At the MACE-MPA-0 (machine-learned potential) level, willemite-II trisilicon tetranitride (+1.5% isotropic strain within the (111) plane) shows an energy relative to the unstrained cell of 8.121 meV/atom and a mean in-plane stress, positive in tension of 8.706 GPa.
At the bond-order (force field) level, zinc-blende gallium monoarsenide in #216 (-0.75% isotropic strain within the (110) plane) shows a volume of 22.5 Å³ per atom. Measurements on unstrained GaAs (F-43m) find a volume of 22.59 Å³/atom (diffraction).
According to optB88-vdW, TiSi$_2$O$_6$ in #21 (remark: doubtful) has a hole mass (harmonic mean over directions) of 2.011 m_e.
According to PBE, KLaInTaO$_6$ in #99 (remark: doubtful) has a hole mass (harmonic mean over directions) of 1.721 m_e.
At the PBEsol level, Cd$_2$Mn$_2$SeTe$_3$ in #8 (biaxially strained by +4.5% in the (001) plane, cell otherwise fixed) (remark: doubtful) shows an energy relative to the unstrained cell of 34.26 meV/atom.
At the SevenNet-0 (machine-learned potential) level, skutterudite iridium triantimonide (uniaxial strain ∥ [111]: -2.4%, transverse dimensions constant) shows a lowest optical phonon at the zone centre (negative if imaginary) of 48.64 cm⁻¹.
At the PBE+D3(BJ) level, BaO2 in I4/mmm (on the lattice of SrO2) shows a calculated smallest direct gap of 2.493 eV.
At the LDA level, WMoS$_2$Se$_2$ in #156 (-3% isotropic strain within the (0001) plane) shows a volume of 17.3 Å³ per atom.
At the PBEsol level, MgHf$_2$O$_5$ in #63 (biaxially strained by +1% in the (010) plane, cell otherwise fixed) shows a mean in-plane stress, positive in tension of 3.467 GPa.
According to GFN1-xTB (tight binding), cubic aluminum monophosphide has a shear modulus (Hill average) of 38.01 GPa, a Young's modulus (Hill average) of 96.53 GPa, an elastic constant C11 of 103.2 GPa, an elastic constant C12 of 53.30 GPa, an elastic constant C44 of 50.41 GPa and a Poisson's ratio (Hill average) of 0.270.
According to PBEsol, MnPtAs in P42/mmc has a volume of 17.7 Å³ per atom.
According to WC, double perovskite strontium zinc tungstate in #14 (-0.75% isotropic strain within the (001) plane) has a volume of 12.4 Å³ per atom. Experimentally, unstrained Sr2ZnWO6 (P21/c) has a volume of 12.52 Å³/atom (diffraction).
According to SevenNet-0 (machine-learned potential), MgSiN$_2$ (magnesium silicon nitride) in #160 (-1.5% isotropic strain within the (0001) plane) has a lowest optical phonon at the zone centre (negative if imaginary) of 195.5 cm⁻¹.
According to PBEsol, Ba$_2$SrTi$_3$O$_9$ in #65 has a lattice constant a of 5.591 Å, a lattice constant b of 16.75 Å, a lattice constant c of 3.949 Å, a density of 5.835 g/cm³, a mean distance to the nearest neighbour of 2.131 Å and a shortest distance from O to its first shell of neighbours of 1.961 Å.
At the AM05 level, HfSnGe$_2$O$_8$ in #82 (remark: doubtful) shows a hole mass (harmonic mean over directions) of 4.648 m_e.
According to PBEsol, ordered Sn$_{0.25}$Si$_{0.75}$ in #160 has a density of 3.613 g/cm³, a mean distance to the nearest neighbour of 2.410 Å, a lattice constant a of 4.033 Å, a lattice constant c of 19.87 Å and a mean distance from the Sn site to its 4 nearest neighbours of 2.544 Å.
At the CHGNet 0.3.0 (machine-learned potential) level, Zn$_2$As$_2$O$_7$ (zinc pyroarsenate) in #12 (uniaxial strain ∥ [010]: +2%, transverse dimensions constant) shows an energy relative to the unstrained cell of 1.873 meV/atom and a uniaxial stress, positive in tension of 2.389 GPa.
At the r2SCAN level, Sc$_3$GaAlN$_5$ in #107 (-0.75% isotropic strain within the (001) plane) shows a calculated band gap of 0.73 eV.
At the optB88-vdW level, SbTaBi$_2$Br$_2$ in #187 (in the unit cell of SbTaBi$_2$Cl$_2$) shows a calculated band gap of 0.00 eV.
At the PBEsol level, Au$_3$AgSn$_4$ in #51 (in the unit cell of Au$_3$CuSn$_4$) shows a mean distance to the nearest neighbour of 2.770 Å and a mean distance from the Ag site to its 8 nearest neighbours of 2.793 Å.
According to HSE06, Co$_5$MnO$_{12}$ in #12 has a net magnetic moment of 0.44 μB per atom.
At the LDA level, Ca$_2$TiMnO$_6$ in #123 (remark: not the ground state; doubtful: it includes the strain energy of another functional's geometry) shows a formation energy of -3.14 eV per atom.
At the PBEsol level, ZrTi$_3$MoN$_5$ in #160 shows a lattice constant a of 3.022 Å, a lattice constant c of 37.52 Å, a density of 6.727 g/cm³, a mean distance to the nearest neighbour of 2.129 Å, a shortest distance from Zr to its first shell of neighbours of 2.222 Å and a longest distance from Zr to its first shell of neighbours of 2.240 Å.
At the MACE-MPA-0 (machine-learned potential) level, Ca$_4$CSI$_2$ in #12 shows a volume of 26.8 Å³ per atom.
At the PBE level, In$_3$N$_2$As in #119 shows an elastic Debye temperature of 260.6 K.
According to PBEsol, MoPt$_2$Si$_3$ in #26 has a lattice constant a of 3.489 Å, a lattice constant b of 9.142 Å, a lattice constant c of 5.467 Å, a density of 10.87 g/cm³, a mean distance to the nearest neighbour of 2.433 Å and a shortest distance from Mo to its first shell of neighbours of 2.518 Å. As measured, MoPt2Si3 (Pmc21) has a = 3.484, b = 9.151, c = 5.482 Å (293 K, diffraction, on the paper's own axes).
At the r2SCAN level, AuZn3 in Pm-3m shows a volume of 14.8 Å³ per atom. In experiments on AuZn3 (Pm-3n), the volume is 15.43 Å³/atom (diffraction).
According to MACE-MPA-0+D3(BJ) (machine-learned potential), Sr$_2$Ta$_2$O$_7$ (strontium pyrotantalate) in #227 has a longitudinal speed of sound in a polycrystal of 6.079 km/s, a transverse speed of sound in a polycrystal of 3.491 km/s and an elastic Debye temperature of 479.8 K.
According to HSE03, Ba$_2$RuTaO$_6$ in #123 has a largest spin moment on one atom of 0.822 μB.
At the SevenNet-l3i5 (machine-learned potential) level, Hg$_2$Mg$_4$Se$_5$Te in #156 shows a volume of 29.4 Å³ per atom.
At the r2SCAN+rVV10 level, ordered In$_{0.5}$Sc$_{0.5}$N in #156 (remark: doubtful: it includes the strain energy of another functional's geometry) shows a formation energy of -1.14 eV per atom.
According to PBE0@PBE, a 2D slab of Mo$_3$S$_4$Te$_2$ (remark: doubtful) has an electron affinity of 2.70 eV.